Computed values

- wurtzite gallium(III) arsenide: GGA-PBE lattice constant a 4.066 Å, unit-cell edge length c 6.698 Å, density ρ 5.009 g/cm³, average nearest-neighbor distance ⟨d<sub>NN</sub>⟩ 2.494 Å, shortest Ga–X distance (X in the first shell) 2.494 Å, longest Ga–X distance (X = first-shell neighbor) 2.506 Å [experiment: a = 3.989, c = 6.564 Å (powder); GaAs (F-43m): density = 5.3161 g/cm³ (298 K, given as specific gravity)]
- Cu2CdTiS4 (copper cadmium titanium sulfide) (space group I-42m, No. 121): GGA-PBEsol lattice constant a 5.437 Å, unit-cell edge length c 10.55 Å, density ρ 4.424 g/cm³, average nearest-neighbor distance ⟨d<sub>NN</sub>⟩ 2.306 Å, shortest Cd–X distance (X in the first shell) 2.512 Å, longest Cd–X distance (X = first-shell neighbor) 2.512 Å
- 24R-carborundum (space group R3m), ε<sub>biax</sub> = +2.4% in the (0001) plane: DFT-LDA lattice constant a 3.141 Å, unit-cell edge length c 59.89 Å, density ρ 3.123 g/cm³, average nearest-neighbor distance ⟨d<sub>NN</sub>⟩ 1.886 Å, shortest C–X distance (X in the first shell) 1.884 Å, longest C–X distance (X = first-shell neighbor) 1.915 Å [experiment: unstrained SiC (21R (ccchcch stacking), R3m): a = 3.073, c = 52.78 Å (hexagonal axes); unstrained SiC (4H, P63mc): density = 3.2 g/cm³]
- Ni<sub>2</sub>Pt (space group P-3m1): GGA-PBEsol lattice constant a 2.625 Å, unit-cell edge length c 6.170 Å, density ρ 14.09 g/cm³, average nearest-neighbor distance ⟨d<sub>NN</sub>⟩ 2.486 Å